DFT-r2SCAN predicts that Sc6As2P3Te (C2/m) has an unscreened Drude plasma frequency ħω_p of 3.20 eV, a lowest unscreened intraband plasma energy over electric-field directions of 2.94 eV, a lowest plasmon energy of 17.45 eV, an interband threshold energy E$_{ib}$ of 0.69 eV, a solar energy absorption of an opaque layer of 61 % and a visible light transmission (VLT) through a 10 nm film of 34 %.
r2SCAN shifted to the HSE06 gap gives B1 sodium fluoride a long-wavelength limit of the optical refractive index n$_{∞}$ of 1.33, a clamped-ion dielectric permittivity ε(∞) of 1.76, an index of refraction n for 589 nm light of 1.33, a V$_{d}$ of 100, a direct optical absorption onset E$_{onset}$ at 1 μm⁻¹ of 8.64 eV and a calculated E$_{onset}$ − E$_{g}$ of 0.00 eV. Experiment gives NaF (Fm-3m) a refractive index of 1.325 (NaCl structure, at 589 nm, 298 K) and an electronic permittivity of 1.74.
DFT-HSE06 gives SrCoF4 (Ama2) a calculated E$_{gap}$ of 4.98 eV.
DFT-r2SCAN predicts that monoclinic Sr$_{2}$CuAu$_{6}$Sn (C2/m) has a CIE 1976 lightness of 83, a redness (a*) of -1, a colour coordinate b* of 4 and a C* of 4.